According to revPBE, Ba₈Sn₄S₁₅ in Pca2₁ has a lattice constant a of 29.393 Å, a lattice constant b of 8.871 Å and a lattice constant c of 25.902 Å. At the HSE06+D3 level, RbTiO(PO4) in Pna21 shows a theoretical least direct gap of 4.93 eV. Experimentally, it has an optical gap of 3.22 eV (along c, polarized transmission). According to r²SCAN+U, barium chromate(V) in R-3m has a spin moment of Cr of 0.77 μB. According to AFQMC, phenacite-type germanium nitride (geometry optimized with r2SCAN) has a cohesive energy of 4.67 eV per atom. According to G0W0@r²SCAN, plus r²SCAN's shift by spin-orbit coupling, Ba₄Ga₄SnSe₁₂ in P-42₁c (using the r2SCAN-rVV10 relaxed structure) has a theoretical band gap of 2.8 eV. In experiments on Ba4Ga4SnSe12 (P-421c), the band gap is 2.16 eV (tetragonal). According to vdW-DF-cx, RbBiGeS₄ in P2₁/c has an energy of formation of -0.7 eV per atom. According to r²SCAN+D4, CsYHgSe3 in Cmcm has a lattice constant a of 4.252 Å, a lattice constant b of 15.985 Å and a lattice constant c of 11.077 Å. In experiments on CsYHgSe3 (Cmcm), a = 4.223, b = 15.839, c = 10.997 Å (153 K, diffraction, on the paper's own axes). According to revPBE+D3, Bi2Mo2O9 in P21/c (remark: D3 may have made this false) has a highest phonon at Γ with LO-TO splitting of 903 cm⁻¹. At the PBE0 level, Mn2Al3Si3O11(OH)3 in P21/m shows an energy of formation of -2.5 eV per atom. At the r²SCAN+rVV10 level, monoclinic potassium hexafluoroyttrate (remark: without LO-TO splitting) shows a top optical phonon of 470 cm⁻¹. According to BEEF-vdW, LaAu₂Ge₂ in I4/mmm has a volume of 22 Å³ per atom. At the revPBE level, B1 sodium fluoride shows an electronic permittivity of 1.82. As measured, it has an electronic permittivity of 1.74.